Computed values

formula  space group  case  observed  functional  remark  result
Sr2TiSnO6  P4/mmm  -  -  TPSS  -  calculated electronic band gap 2.91 eV
B2AsSb  P-4m2  biaxially strained by -2% in the (001) plane  -  DFT (r2SCAN)  without LO-TO splitting  highest-frequency Γ mode without LO–TO splitting 704 cm⁻¹
face-centered cubic Cu  -  -  shear modulus 45.5 GPa (polycrystal, 291 K, worked, oscillation method), Young's modulus 117 GPa (hard temper), C11 168 GPa (fcc, single crystal, 298 K), C12 121.4 GPa (A1, single crystal, 298 K, adiabatic), C44 75.8 GPa (fcc), Poisson's ratio 0.34 (isotropic)  SevenNet-l3i5 (machine-learned potential)  -  Voigt–Reuss–Hill shear modulus 40.25 GPa; E_Hill 111.2 GPa; elastic constant C11 182.6 GPa; elastic constant C12 141.7 GPa; elastic constant C44 63.26 GPa; VRH Poisson's ratio 0.381
příbramite (CuSbSe2)  Pnma  +3% (001) biaxial strain, out-of-plane dimension fixed  -  DFT-PBEsol  -  mh* (harmonic average over directions) 1.486 m_0
Heusler Co2MnGa  Fm-3m  -  Debye temperature 360 K (L21 full Heusler, single crystal, calorimetric, specific heat)  MACE-MPA-0 (machine-learned potential)  -  isotropic aggregate VP 5.890 km/s; aggregate shear-wave velocity VS 3.313 km/s; Debye temperature ΘD from the average sound velocity 481.6 K
Ba2GeMoO6  P4/mmm  -  -  DFT (r2SCAN)  -  density of states within about 0.2 eV of the Fermi energy 0.181 states/eV per atom; degree of spin polarisation around EF 55.15 %; largest local spin magnetic moment μ_spin 0.673 μB
3R-CuAlO2  -  biaxially strained by +1.6% in the (0001) plane  -  DFT-PBEsol  -  strain energy 4.965 meV per atom; ⟨σ∥⟩ (tension positive) 5.181 GPa
VSn2  Fddd  +1.6% uniaxial deformation along [010]  unstrained VSn2 (Fddd): volume 20.24 Å³/atom (diffraction)  DFT-PBEsol  -  V/N 19.8 Å³/atom
rhombohedral BiFeO3  -  -  -  DFT-PBEsol  not the ground state; doubtful  formation energy per atom -1.26 eV atom⁻¹
GaAlO3  R32  -  -  DFT (r2SCAN)  -  formation energy per atom -2.68 eV atom⁻¹
LaIn2N3  P-3m1  -  -  DFT-PBE  doubtful: the gap is so narrow that the bands may be inverted  average electron effective mass 0.12 m_0
La-123 (Ba2LaCu3O7)  -  at 10 GPa  Ba2LaCu3O7 (La-123 structure, Pmmm): a = 3.923, c = 11.782 Å (X-ray diffraction, on the paper's own axes)  DFT (r2SCAN)  -  length of lattice vector a 3.808 Å; length of lattice vector b 3.855 Å; unit-cell edge length c 11.39 Å; D_calc 7.109 g cm⁻³; ⟨dNN⟩ 2.066 Å; minimum distance from O to its nearest neighbors 1.829 Å